{"formula": "ordered Sc0.125Ga0.875N", "sg": "Cm", "xc": "HSE06 hybrid DFT", "calculated band gap with SOC [eV]": 3.38}
{"formula": "Hg3BeTe4", "sg": "P-43m", "xc": "G0W0 from r2SCAN (with r2SCAN's spin-orbit coupling added)", "calculated smallest direct gap from G0W0 with spin-orbit coupling [eV]": 0.71, "lowest direct bandgap relative to the fundamental bandgap (one-shot GW with spin-orbit interaction) [eV]": 0.00}
{"formula": "alpha-CdO4S", "experiment": "formation enthalpy -933.2 kJ/mol (powder, standard thermochemical table)", "xc": "r2SCAN meta-GGA", "ΔHf [eV/atom]": -1.53}
{"formula": "Ga4HgSb4Te", "sg": "R3m", "xc": "r2SCAN+rVV10", "density [g/cm3]": 6.15, "E_compound − E_competing phases [meV per atom]": 15, "cohesive energy [eV/atom]": 2.85}